Crystal  Symmetry  Theory  Computed band gap at 300 K [eV]  experiment
antifluorite Li2Te  Fm-3m  HSE06's gap, shifted by Allen-Heine-Cardona theory (PBEsol) and a learned potential's expansion (of a structure that only it relaxed)  3.02  -
marshite (copper(I) iodide)  -  HSE06's gap, shifted by Allen-Heine-Cardona theory (PBEsol) and a learned potential's expansion (of a structure that only it relaxed)  2.69  band gap = 3.12 eV
thallium magnesium fluoride  Pm$\bar{3}$m  r2SCAN's gap, shifted by Allen-Heine-Cardona theory (PBEsol) and a learned potential's expansion (of a structure that only it relaxed)  3.97  -
β-magnesium arsenide  P$\bar{3}$m1  HSE06's gap, shifted by Allen-Heine-Cardona theory (PBEsol) and a learned potential's expansion (of a structure that only it relaxed)  1.49  Mg3As2 (cubic, Ia-3): band gap = 2.6 eV
B2 cesium iodide  -  HSE06's gap, shifted by Allen-Heine-Cardona theory (PBEsol) and a learned potential's expansion (of a structure that only it relaxed)  4.45  band gap = 6.2 eV